Computed values

According to GLLB-SC, ordered Ge<sub>0.5</sub>Si<sub>2.5</sub>N<sub>4</sub> in I-4, tetragonal ((110) in-plane biaxial strain of +2%) has an electron effective mass of 0.50 mₑ.
At the MACE-MPA-0 (machine-learned potential) level, tetragonal BaTiO3 in P4mm (+0.5% uniaxial strain along [100]) shows a strain energy of 0.188 meV per atom and a stress along the uniaxial loading direction (positive for tension) of 0.887 GPa.
At the PBEsol level, HgS in P6<sub>3</sub>mc, hexagonal shows a crystallographic density D<sub>x</sub> of 7.538 g/cm^3, a nearest-neighbor distance averaged over all atoms of 2.552 angstrom, a lattice constant a of 4.170 angstrom, a lattice constant c of 13.61 angstrom and an average distance from the Hg site to its 4 nearest neighbors of 2.553 angstrom. When HgS (cinnabar, P3121) is measured, the density is 8.176 g/cm³ (synthetic).
At the PET-OMat-S (machine-learned potential) level, PbGe in F-43m, cubic shows a volume per atom of 33.5 Å³ per atom.
At the PBEsol level, FeAs in P63/mmc (remark: not the ground state) shows a density of states N(E) averaged over approximately E<sub>F</sub> ± 0.2 eV of 0.889 states/eV per atom, an avg. Fermi velocity v<sub>F</sub> of 3.301 10⁵ m/s, a spin polarization around the Fermi energy of -33.27 % and a largest atomic spin magnetic moment of 0.893 μB. Measurements on FeAs (MnP type, Pnma) find an ordered moment of 0.5 μB (for Fe, double helix magnetic order).
According to PW91, HfNb in R-3m, rhombohedral has a calculated band gap E<sub>g</sub> of 0.00 eV. In the lab, HfNb (phase not stated) shows a band gap of 0 eV (a metal, no gap).
According to PBE, Ge5SSeTe3 in Cm (+3% uniaxial strain along [010]) has a maximum first-shell Se–neighbour separation r<sub>max</sub> of 2.730 angstrom and a mean lateral strain ε<sub>lat</sub> of -0.907 %.
According to PET-OMAD-S (machine-learned potential), CaMoS2Cl in I-4m2 has a volume per atom of 23.4 Å³ per atom.
According to PBEsol, ordered FeS<sub>0.5</sub>Se<sub>0.5</sub> in P-6m2, hexagonal (at 2 GPa) has a density of states N(E) averaged over approximately E<sub>F</sub> ± 0.2 eV of 0.992 states/eV per atom and an avg. Fermi velocity v<sub>F</sub> of 2.553 10⁵ m/s.
At the PBEsol level, SrCaScGeO<sub>6</sub> in F-43m, cubic shows a formation energy of -2.66 eV per atom.
At the PBE0 level, YPbSbI2 in P-6m2 shows a calculated band gap E<sub>g</sub> of 1.62 eV.
At the PW91 level, orthorhombic NiGe in Pnma (+1.6% uniaxial strain along [100]) shows a density of states N(E) averaged over approximately E<sub>F</sub> ± 0.2 eV of 0.270 states/eV per atom.
At the PBEsol level, Fe2CoPd in P4/mmm shows a volume per atom of 12.1 Å³ per atom.
At the PBE level, Mg2Si in Fm-3m shows an incompressibility of 55 GPa. When it is measured, the bulk modulus is 57 GPa.
At the PBEsol level, a two-dimensional (2D) nanosheet of CrOCl (+0.8% in-plane biaxial strain) shows a magnetization M of 1.00 μB per atom.
At the r2SCANh level, SrMgHfPbO<sub>6</sub> in Pmm2, orthorhombic shows a calculated smallest direct gap of 3.092 eV.
At the LDA level, Ru<sub>5</sub>Pt<sub>3</sub>Ni<sub>2</sub> in P2/m, monoclinic (remark: doubtful) shows a formation energy of 0.12 eV per atom.
According to LDA, cubic GaN (remark: doubtful: it includes the strain energy of another functional's geometry) has a ΔE relative to the WZ phase of 5.08 meV per atom.
According to HSE06@PBE, normal spinel MgAl<sub>2</sub>O<sub>4</sub> ((001) plane strained biaxially by -1.5%, remaining dimensions unchanged) has a calculated band gap E<sub>g</sub> of 7.38 eV.
According to PBEsol, Fe<sub>4</sub>N in P-43m, cubic has a formation energy of 0.20 eV per atom. Measurements on Fe4N (P-43m) find a formation enthalpy of -11.1 kJ/mol (cubic, 298 K).
According to PBE+D3(BJ), Bi<sub>2</sub>Te<sub>2</sub>S in R-3m, rhombohedral ((0001) in-plane biaxial strain of +3.6%) has a volume per atom of 31.5 Å³ per atom. In the lab, unstrained Bi2Te2S (R-3m) shows a volume of 32.29 Å³/atom (diffraction).
At the r2SCAN level, α-WO<sub>3</sub> in P4/ncc, tetragonal (remark: doubtful: it includes the strain energy of another functional's geometry) shows a formation energy of -2.26 eV per atom. As measured, WO3 (yellow, P21/c) has a formation enthalpy of -200.8 kcal/mol (298 K).
At the PBEsol level, Pt<sub>4</sub>Ni<sub>2</sub>Ge<sub>3</sub> in Amm2, orthorhombic (uniaxial [001] strain of +1%, laterally clamped) (remark: doubtful) shows a density of states N(E) averaged over approximately E<sub>F</sub> ± 0.2 eV of 0.277 states/eV per atom.
At the PBE+D3 level, a two-dimensional (2D) nanosheet of Ge<sub>2</sub>CO<sub>2</sub> (+1.5% in-plane biaxial strain) shows a strain energy of 4.890 meV per atom and a mean in-plane stress (σ<sub>xx</sub> + σ<sub>yy</sub>)/2 (negative in compression) of 2.527 N/m.